Ru4Cu3Al3 [C2/m], +3% biaxial strain parallel to (001)
functional: r2SCAN meta-GGA
lattice constant a: 15.36 Å
unit-cell parameter b: 3.063 Å
cell parameter along the c axis: 5.743 Å
mass density: 8.491 g/cc
average nearest-neighbor distance: 2.528 Å
shortest bond length from Al to its first coordination sphere: 2.531 Å

ordered Sn0.5Ge0.5 [R-3m], +3% biaxial strain parallel to (0001)
functional: DFT (PBEsol)
lattice constant a: 4.453 Å
cell parameter along the c axis: 20.88 Å
mass density: 5.318 g/cc
average nearest-neighbor distance: 2.585 Å
shortest bond length from Ge to its first coordination sphere: 2.471 Å
longest Ge–neighbour distance in the first coordination sphere: 2.700 Å

SrNi2As2 [I4/mmm], -2.4% biaxial strain in the (001) plane
functional: DFT (PBE)
lattice constant a: 4.058 Å
cell parameter along the c axis: 11.12 Å
mass density: 6.434 g/cc
average nearest-neighbor distance: 2.545 Å
shortest bond length from Ni to its first coordination sphere: 2.363 Å
longest Ni–neighbour distance in the first coordination sphere: 2.363 Å
lab value: unstrained SrNi2As2 (ThCr2Si2-type tetragonal, I4/mmm): a = 4.137, c = 10.188 Å (single crystal, 124 K, single-crystal x-ray diffraction)

LaCo2As2 [I4/mmm]
functional: DFT (PBEsol)
lattice constant a: 4.027 Å
cell parameter along the c axis: 10.23 Å
mass density: 8.141 g/cc
average nearest-neighbor distance: 2.491 Å
shortest bond length from As to its first coordination sphere: 2.320 Å
longest As–neighbour distance in the first coordination sphere: 2.320 Å
lab value: a = 4.054 Å (295 K, powder X-ray diffraction)